Calculated properties

Crystal	Space group	Case	Method	Result	experiment
PbVO3Cl	Pnma	on the r2SCAN+rVV10 structure	G₀W₀@HSE06	computed smallest direct gap 3.91 eV	band gap = 2.25 eV (powder, diffuse reflectance)
CuInSeS	I212121	-	GW (G₀W₀@HSE06)	computed smallest direct gap 1.25 eV; computed band gap with SOC 1.24 eV; computed minimum direct band gap with spin-orbit coupling 1.24 eV	CuInSeS (I-42d): band gap = 1.25 eV (powder, diffuse reflectance); CuInSeS (alloy, I-42d): band gap = 1.2 eV
LaCuOSe	P4/nmm, no. 129	-	GW (G₀W₀@r2SCAN)	computed smallest direct gap 2.82 eV; computed band gap with SOC 2.77 eV; computed minimum direct band gap with spin-orbit coupling 2.77 eV	band gap = 2.82 eV (tetragonal, direct), band gap = 2.82 eV
Th2Se5	Pbcn, no. 60	structure from r2SCAN relaxation	G₀W₀@HSE06	computed smallest direct gap 1.61 eV	-
BaCuSF	P4/nmm, no. 129	-	GW (G₀W₀@r2SCAN)	computed smallest direct gap 3.15 eV; QP weight at the VBM 0.73; Z(CBM) 0.80; computed band gap with SOC 3.13 eV; computed minimum direct band gap with spin-orbit coupling 3.13 eV	band gap = 3.2 eV (optical measurement), band gap = 3.2 eV (P4/nmm, 298 K, bulk, undoped)
Ba3PS	P21/m	-	HSE06	computed smallest direct gap 0.81 eV	-
alpha-CuN3	-	structure from r2SCAN relaxation	G₀W₀@r2SCAN, plus r2SCAN's shift by spin-orbit coupling	computed smallest direct gap 2.78 eV	band gap = 4.17 eV
Ba3LaO4	Pmn21, no. 31	-	HSE06	computed smallest direct gap 0.70 eV	-